{"formula": "Mg5S4Te", "sg": "R3m, rhombohedral", "xc": "r²SCAN+D3(BJ)-ATM", "formation energy [eV/atom]": -1.53}
{"formula": "NaGaO2", "sg": "R-3m, rhombohedral", "case": "+3% biaxial strain in the (0001) plane, other dimensions held", "xc": "HSE06", "computed band gap [eV]": 4.48}
{"formula": "MgZn3Sn4As8", "sg": "P1", "xc": "HSE06", "lowest optical phonon at the zone centre (negative if imaginary) [cm⁻¹]": 49.27}
{"formula": "CsNaTe", "sg": "P-6m2, hexagonal", "xc": "PET-OMAD-S (machine-learned potential)", "elastic constant C44 [GPa]": 5.23, "Poisson's ratio (Hill average)": 0.287, "longitudinal speed of sound in a polycrystal [km/s]": 2.454, "transverse speed of sound in a polycrystal [km/s]": 1.340, "elastic Debye temperature [K]": 128.6}
{"formula": "ScInCO", "sg": "R-3m", "xc": "PBEsol on HSE06 bands+SOC", "remark": "doubtful", "hole mobility at 300 K (along c) [cm²/(V s)]": 0.845}
{"formula": "1T-TiSe2", "sg": "P-3m1, trigonal", "xc": "HSE12+SOC", "computed band gap [eV]": 0.00, "experiment": "band gap = 0.08 eV (1T, normal (undistorted) phase, single crystal, ARPES)"}
{"formula": "Ca4O4BrCl3", "sg": "Cm, monoclinic", "xc": "HSE06+D3(BJ)", "formation energy [eV/atom]": -2.36}
{"formula": "NaK2I3", "sg": "I4/mmm, tetragonal", "xc": "r2SCAN", "density [g/cm³]": 3.236, "mean distance to the nearest neighbour [Å]": 3.360, "lattice constant a [Å]": 4.903, "lattice constant c [Å]": 20.57, "mean distance from the I site to its 6 nearest neighbours [Å]": 3.456}
{"formula": "RhSn2", "sg": "Fm-3m, cubic", "xc": "PBEsol+DMFT", "largest lasting moment of a d shell in the paramagnet [μB]": 0.031, "largest instantaneous moment of a d shell [μB]": 1.108, "mass enhancement of the quasiparticles": 1.029}
{"formula": "La2Ag2SiAl", "sg": "P3m1, trigonal", "xc": "PBEsol", "volume [Å³/atom]": 23.6}
{"formula": "Pb3SnSe4", "sg": "R-3m, rhombohedral", "case": "-2% biaxial strain in the (0001) plane", "xc": "GFN1-xTB (tight binding)", "volume [Å³/atom]": 24.7}
{"formula": "Ba2SrWO6", "sg": "Fm-3m, cubic", "xc": "PET-OMat-S (machine-learned potential)", "lowest optical phonon at the zone centre (negative if imaginary) [cm⁻¹]": -126.9}
{"formula": "SrAuCuSi2", "sg": "I-4m2, tetragonal", "xc": "HSE06", "bulk modulus [GPa]": 91}
{"formula": "Nb2CoIr3", "sg": "R-3m, rhombohedral", "xc": "PBEsol", "magnetic moment [μB/atom]": 0.09}
{"formula": "LiSr2CuBi2", "sg": "P-6m2, hexagonal", "xc": "PBEsol", "formation energy [eV/atom]": -0.68}
{"formula": "Hg5Se4Te", "sg": "R3m, rhombohedral", "xc": "PBEsol", "elastic constant C44 [GPa]": 12.15, "Poisson's ratio (Hill average)": 0.370, "longitudinal speed of sound in a polycrystal [km/s]": 2.904, "transverse speed of sound in a polycrystal [km/s]": 1.319, "elastic Debye temperature [K]": 142.6}